DFT results

compound	symmetry	case	functional	result	measured
monoclinic AlGa7P8	Cm	B incorporated on the Ga sublattice (site 2 of 7), 7.14% B	HSE	unit cell dimension a 12.85 Å; unit-cell edge length b 3.813 Å; cell length c 13.20 Å; average bond length at the dopant site (4 nearest neighbors) 2.095 Å; relative variation of the volume per atom -3.405 %	-
half-Heusler RhMnSb	-	-	r²SCAN	unit cell dimension a 6.101 Å; mass per unit volume 8.177 g cm⁻³; average nearest-neighbor distance 2.642 Å; minimum distance between any two atoms 2.642 Å	a = 6.145 Å (diffraction)
CoNi5Zn6	Cmmm	-	r²SCAN	unit cell dimension a 3.988 Å; unit-cell edge length b 11.97 Å; cell length c 5.812 Å; mass per unit volume 8.916 g cm⁻³; average nearest-neighbor distance 2.463 Å; minimum distance between any two atoms 2.459 Å	-
hexagonal SnAgSc	P-6m2	-	r²SCAN	unit cell dimension a 4.713 Å; cell length c 3.265 Å; mass per unit volume 7.179 g cm⁻³; average nearest-neighbor distance 2.872 Å; minimum distance between any two atoms 2.721 Å	-
triclinic Ni2TiNa2S4	P-1	Pt incorporated on the Ni sublattice, 1 in 6	GGA-PBEsol	unit cell dimension a 3.471 Å; unit-cell edge length b 6.881 Å; cell length c 6.944 Å; average bond length at the dopant site (6 nearest neighbors) 2.487 Å; relative variation of the volume per atom 2.220 %	-
tetragonal SnTe3	P4/mmm	-	r²SCAN	unit cell dimension a 4.502 Å; cell length c 6.401 Å	-
In6AlP6Sb	R3m	-	r²SCAN	unit cell dimension a 4.192 Å; cell length c 72.25 Å	-
hexagonal AgLa3SiSe7	P6_3	As incorporated on the Se sublattice (site 1 of 3), 1 in 28	r²SCAN	unit cell dimension a 10.89 Å; cell length c 6.116 Å; mean nearest-neighbor distance dNN of the dopant site 2.276 Å; relative variation of the volume per atom 0.064 %	-
monoclinic Ge5Se6	C2/m	S incorporated on the Se sublattice (site 1 of 2), 16.7% S	GGA-PBEsol	unit cell dimension a 6.601 Å; unit-cell edge length b 11.38 Å; cell length c 6.677 Å; average bond length at the dopant site (5 nearest neighbors) 2.633 Å; relative variation of the volume per atom -1.605 %	-
cubic NiIrScMg	F-43m	Pt incorporated on the Ir sublattice, 1 in 8	r²SCAN	unit cell dimension a 6.252 Å; average bond length at the dopant site (8 nearest neighbors) 2.727 Å; relative variation of the volume per atom 0.418 %	-
tetragonal GaInAg2Te4	I-42m	-	r²SCAN	unit cell dimension a 6.286 Å; cell length c 13.09 Å	-
triclinic HgSrAs2O7	P-1	Ga incorporated on the Hg sublattice, 1 in 4	r²SCAN	unit cell dimension a 5.773 Å; unit-cell edge length b 7.197 Å; cell length c 7.564 Å; average bond length at the dopant site (6 nearest neighbors) 2.031 Å; relative variation of the volume per atom -1.806 %	-